{"compound": "iron dichloride", "space_group": "R-3m", "measured": "volume 21.91 Å³/atom (diffraction)", "method": "rev-vdW-DF2", "mean atomic volume [Å3/atom]": 20.4}
{"compound": "cubic gallium mononitride", "measured": "GaN (P63mc): volume 11.52 Å³/atom (diffraction)", "method": "PBE", "mean atomic volume [Å3/atom]": 11.8}
{"compound": "hcp nickel", "measured": "Ni (Fm-3m): volume 10.94 Å³/atom (293 K, diffraction)", "method": "PBE", "mean atomic volume [Å3/atom]": 10.9}
{"compound": "Y2CoGa8", "space_group": "P4/mmm", "system": "-1% uniaxial strain along [001]", "method": "MACE-MPA-0 (machine-learned potential)", "mean atomic volume [Å3/atom]": 18.2}
{"compound": "W2NbCN2", "space_group": "Pm", "method": "PBEsol", "mean atomic volume [Å3/atom]": 11.0}
{"compound": "Li3NiC4", "space_group": "Immm", "method": "PET-OMat-S (machine-learned potential)", "mean atomic volume [Å3/atom]": 10.1}
{"compound": "VNiSi", "space_group": "F-43m", "method": "r²SCAN", "mean atomic volume [Å3/atom]": 13.5}
{"compound": "ordered Al0.75In0.25", "space_group": "I4/mmm", "method": "r²SCAN", "mean atomic volume [Å3/atom]": 18.5}
{"compound": "Au3In2Sn3", "space_group": "Pm", "system": "-1.2% isotropic strain within the (010) plane", "method": "PBE", "mean atomic volume [Å3/atom]": 24.9}
{"compound": "WMoTe4", "space_group": "P-3m1", "method": "rev-vdW-DF2", "mean atomic volume [Å3/atom]": 25.4}
{"compound": "4H-germanium", "system": "+2% isotropic strain within the (0001) plane", "measured": "unstrained Ge (Fd-3m): volume 22.63 Å³/atom (298 K, diffraction)", "method": "r²SCAN", "mean atomic volume [Å3/atom]": 23.6}
{"compound": "Y2GeSnO7", "space_group": "Cm", "system": "-0.75% isotropic strain within the (010) plane", "method": "PBE", "mean atomic volume [Å3/atom]": 15.2}
{"compound": "FeNiO2", "space_group": "P4/mmm", "system": "-1.5% biaxial strain in the (001) plane", "method": "PBE", "mean atomic volume [Å3/atom]": 9.7}
{"compound": "Pb5C3Ge2", "space_group": "P3m1", "method": "PBE", "mean atomic volume [Å3/atom]": 24.0}
{"compound": "moissanite-6H (carborundum)", "measured": "volume 10.36 Å³/atom (6-layer polytype, diffraction)", "method": "AM05", "mean atomic volume [Å3/atom]": 10.3}
{"compound": "ordered Sn0.125Ge0.25Si0.625", "space_group": "P3m1", "system": "+0.8% isotropic strain within the (0001) plane", "method": "PET-OMat-S (machine-learned potential)", "mean atomic volume [Å3/atom]": 23.2}